Computed values

- chalcopyrite GaAlAs2 (space group I-42d): GFN1-xTB (tight binding) isotropic shear modulus μ (Hill approximation) 29.06 GPa, Hill Young's modulus EH 75.31 GPa, c11 86.93 GPa, c12 48.44 GPa, c13 48.59 GPa, c33 88.05 GPa
- tetragonal CuIr (space group P4/mmm): MACE-MPA-0 (machine-learned potential) isotropic shear modulus μ (Hill approximation) 65.58 GPa, Hill Young's modulus EH 178.8 GPa, c11 356.0 GPa, c12 175.4 GPa, c13 186.0 GPa, c33 219.1 GPa
- tetragonal Al5RhSc2 (space group I4/mmm): PET-OMAD-S (machine-learned potential) isotropic shear modulus μ (Hill approximation) 70.07 GPa, Hill Young's modulus EH 171.4 GPa, highest zone-center phonon frequency of the computed cell 366.8 cm^-1, formation energy referenced to the Pm-3m phases of ScRh3 and ScAl3 -70.73 meV per atom, Hill-averaged Poisson ratio 0.223, speed of sound (longitudinal, polycrystalline) 6.861 km/s
- GaBP2 (space group R3m), +4.5% uniaxial strain along [11-20]: PBEsol isotropic shear modulus μ (Hill approximation) 74.06 GPa, Hill Young's modulus EH 177.7 GPa, E_strained − E_unstrained 16.62 meV per atom, σ_uniaxial (tensile > 0) 7.481 GPa, Hill-averaged Poisson ratio 0.200, speed of sound (longitudinal, polycrystalline) 7.319 km/s
- tetragonal ordered Hf0.75Ti0.25N (space group P4/mmm): PET-OMAD-S (machine-learned potential) isotropic shear modulus μ (Hill approximation) 155.8 GPa, Hill Young's modulus EH 386.5 GPa, c11 457.1 GPa, c12 211.5 GPa, c13 88.20 GPa, c33 542.6 GPa
- rhombohedral KO2Y (space group R-3m), at the lattice parameters of KLaO2: PET-OMAD-S (machine-learned potential) isotropic shear modulus μ (Hill approximation) 35.34 GPa, Hill Young's modulus EH 84.17 GPa, c11 136.1 GPa, c12 25.74 GPa, c13 2.12 GPa, c33 90.73 GPa
- rhombohedral CdF6Sn (space group R-3): PET-OMAD-S (machine-learned potential) isotropic shear modulus μ (Hill approximation) 14.71 GPa, Hill Young's modulus EH 33.11 GPa, c11 30.47 GPa, c12 -5.63 GPa, c13 15.52 GPa, c33 45.29 GPa
- cubic zinc telluride (space group F-43m): LDA isotropic shear modulus μ (Hill approximation) 26.34 GPa, Hill Young's modulus EH 68.27 GPa, c11 78.59 GPa, c12 44.23 GPa, c44 35.09 GPa, Hill-averaged Poisson ratio 0.296 [experiment: shear modulus 23.4 GPa, Young's modulus 61 GPa (literature aggregate value), C11 71.3 GPa (cubic), C12 40.7 GPa (cubic), C44 31.2 GPa (cubic), Poisson's ratio 0.3 (isotropic average of measured elastic constants)]
- cubic dirubidium selenide: PBEsol isotropic shear modulus μ (Hill approximation) 7.02 GPa, Hill Young's modulus EH 18.29 GPa, c11 26.75 GPa, c12 9.80 GPa, c44 6.19 GPa
- tetragonal Ca2N2Zn (space group I4/mmm): PBEsol isotropic shear modulus μ (Hill approximation) 47.84 GPa, Hill Young's modulus EH 121.4 GPa, c11 159.6 GPa, c12 35.33 GPa, c13 43.93 GPa, c33 238.4 GPa
- TaGa3 (space group I4/mmm): PET-OMAD-S (machine-learned potential) isotropic shear modulus μ (Hill approximation) 57.08 GPa, Hill Young's modulus EH 149.7 GPa, c11 189.9 GPa, c12 145.4 GPa, c13 68.42 GPa, c33 248.7 GPa
- rhombohedral magnesium germanium nitride (space group R-3m), -0.8% uniaxial deformation along [0001]: PBEsol isotropic shear modulus μ (Hill approximation) 155.8 GPa, Hill Young's modulus EH 372.2 GPa, c11 456.9 GPa, c12 115.1 GPa, c13 61.97 GPa
- magnesium metasilicate ilmenite: PET-OMAD-S (machine-learned potential) isotropic shear modulus μ (Hill approximation) 124.7 GPa, Hill Young's modulus EH 308.9 GPa, c11 427.2 GPa, c12 142.1 GPa, c13 76.76 GPa, c33 346.5 GPa [experiment: shear modulus 132 GPa (single crystal, Brillouin spectroscopy at room conditions), C11 472 GPa (ilmenite, single crystal), C12 168 GPa (ilmenite, single crystal), C13 70 GPa (ilmenite structure, 298 K), C33 382 GPa (ilmenite structure, 298 K); MgSiO3 (phase not stated): Young's modulus 90 GPa (ceramic)]
- tetragonal GaN4Y3 (space group P-4m2): PBEsol isotropic shear modulus μ (Hill approximation) 30.78 GPa, Hill Young's modulus EH 85.30 GPa, c11 193.7 GPa, c12 78.71 GPa, c13 115.3 GPa
- rhombohedral potassium bismuth disulfide (space group R-3m): PBEsol isotropic shear modulus μ (Hill approximation) 24.57 GPa, Hill Young's modulus EH 61.71 GPa, c11 81.04 GPa, c12 22.90 GPa, c13 26.77 GPa
- wurtzite cuprous iodide: PET-OMAD-S (machine-learned potential) isotropic shear modulus μ (Hill approximation) 15.65 GPa, Hill Young's modulus EH 42.39 GPa, c11 69.45 GPa, c12 39.13 GPa, c13 34.18 GPa, c33 83.31 GPa
- tetragonal C2NbSi (space group P-4m2): MACE-MPA-0 (machine-learned potential) isotropic shear modulus μ (Hill approximation) 38.56 GPa, Hill Young's modulus EH 106.2 GPa, c11 219.2 GPa, c12 83.30 GPa, c13 118.0 GPa, c33 219.6 GPa
- MoSi2-type CuHf2: PET-OMAD-S (machine-learned potential) isotropic shear modulus μ (Hill approximation) 45.94 GPa, Hill Young's modulus EH 121.4 GPa, c11 165.9 GPa, c12 71.91 GPa, c13 98.69 GPa, c33 148.5 GPa
- InAlSb2 (space group P3m1): PBEsol isotropic shear modulus μ (Hill approximation) 23.96 GPa, Hill Young's modulus EH 61.59 GPa, c11 83.05 GPa, c12 33.45 GPa, c13 25.14 GPa
- cubic ordered HgTe0.25S0.75 (space group P-43m): PET-OMAD-S (machine-learned potential) isotropic shear modulus μ (Hill approximation) 14.02 GPa, Hill Young's modulus EH 38.62 GPa, highest zone-center phonon frequency of the computed cell 246.6 cm^-1, formation energy referenced to the F-43m phases of HgTe and HgS 22.64 meV per atom, Hill-averaged Poisson ratio 0.377, speed of sound (longitudinal, polycrystalline) 3.029 km/s
- tetragonal Ru2TaTi (space group P4/mmm): MACE-MPA-0 (machine-learned potential) isotropic shear modulus μ (Hill approximation) 58.75 GPa, Hill Young's modulus EH 162.1 GPa, c11 324.4 GPa, c12 159.6 GPa, c13 203.1 GPa, c33 249.2 GPa
- monoclinic BaBi2Mg2 (space group C2/m): PET-OMAD-S (machine-learned potential) isotropic shear modulus μ (Hill approximation) 19.89 GPa, Hill Young's modulus EH 49.40 GPa, Hill-averaged Poisson ratio 0.242, speed of sound (longitudinal, polycrystalline) 3.119 km/s, S-wave velocity of the polycrystalline material 1.819 km/s, θD^el 186.6 K
- cubic Hf3N4Sc (space group Pm-3m): PBEsol isotropic shear modulus μ (Hill approximation) 182.2 GPa, Hill Young's modulus EH 448.2 GPa, highest zone-center phonon frequency of the computed cell 520.1 cm^-1, formation energy referenced to the Fm-3m phases of HfN and ScN -54.23 meV per atom, Hill-averaged Poisson ratio 0.230, speed of sound (longitudinal, polycrystalline) 6.650 km/s
- rhombohedral germanium monotelluride: PBEsol isotropic shear modulus μ (Hill approximation) 33.22 GPa, Hill Young's modulus EH 79.62 GPa, c11 106.0 GPa, c12 19.17 GPa, c13 25.79 GPa [experiment: shear modulus 23.4 GPa (ultrasonic pulse-echo time of flight), Young's modulus 50.9 GPa (resonant ultrasound spectroscopy at room temperature)]
- TiTaW2 (space group P4/mmm): PET-OMAD-S (machine-learned potential) isotropic shear modulus μ (Hill approximation) 42.63 GPa, Hill Young's modulus EH 119.6 GPa, c11 264.4 GPa, c12 170.6 GPa, c13 179.3 GPa, c33 263.4 GPa
- trigonal ordered Ta1.5Nb0.5C (space group P3m1): PBEsol isotropic shear modulus μ (Hill approximation) 134.7 GPa, Hill Young's modulus EH 345.0 GPa, c11 477.1 GPa, c12 163.7 GPa, c13 144.5 GPa, c33 502.2 GPa
- rock-salt scandium monoarsenide (space group Fm-3m), external pressure of 5 GPa: PET-OMAD-S (machine-learned potential) isotropic shear modulus μ (Hill approximation) 55.51 GPa, Hill Young's modulus EH 141.1 GPa, c11 250.0 GPa, c12 29.01 GPa, c44 33.66 GPa, Hill-averaged Poisson ratio 0.271
- B2 IrAl (space group Pm-3m): PET-OMAD-S (machine-learned potential) isotropic shear modulus μ (Hill approximation) 113.7 GPa, Hill Young's modulus EH 292.3 GPa, c11 349.7 GPa, c12 165.8 GPa, c44 131.0 GPa, Hill-averaged Poisson ratio 0.285
- hexagonal osmium (space group P63/mmc), external pressure of 3 GPa: PET-OMAD-S (machine-learned potential) isotropic shear modulus μ (Hill approximation) 243.7 GPa, Hill Young's modulus EH 604.6 GPa, c11 721.0 GPa, c12 231.1 GPa, c13 191.1 GPa, c33 829.1 GPa [experiment: Os (P63/mmc) at ambient pressure: shear modulus 275.2 GPa (single crystal, Hill average of measured single-crystal constants), C11 749.5 GPa (single crystal, 300 K), C12 229.9 GPa (single crystal, 300 K), C13 217.8 GPa (single crystal, 300 K), C33 819.9 GPa (single crystal, 300 K); Os (hexagonal, P63/mmc) at ambient pressure: Young's modulus 620 GPa (298 K)]
- ilmenite-type magnesium metagermanate (space group R-3): PET-OMAD-S (machine-learned potential) isotropic shear modulus μ (Hill approximation) 94.98 GPa, Hill Young's modulus EH 241.0 GPa, c11 347.6 GPa, c12 134.4 GPa, c13 87.26 GPa, c33 272.7 GPa
- tetragonal C2SiTi (space group P-4m2), -2% (110) biaxial strain: PBEsol isotropic shear modulus μ (Hill approximation) 70.96 GPa, Hill Young's modulus EH 190.8 GPa, E_strained − E_unstrained 7.025 meV per atom, mean in-plane stress σ∥ (positive = tensile) -4.904 GPa, Hill-averaged Poisson ratio 0.345
- Ti3Al (space group P63/mmc), at 4.5 GPa: PBEsol isotropic shear modulus μ (Hill approximation) 64.95 GPa, Hill Young's modulus EH 168.4 GPa, c11 219.4 GPa, c12 106.7 GPa, c13 80.04 GPa, c33 271.3 GPa [experiment: Ti3Al (P63/mmc) at ambient pressure: shear modulus 59 GPa, Young's modulus 145 GPa (polycrystal, 298 K, stoichiometric binary), C11 183.2 GPa (single crystal, rectangular parallelepiped resonance), C12 87.8 GPa, C13 61.2 GPa, C33 225.1 GPa (single crystal, rectangular parallelepiped resonance)]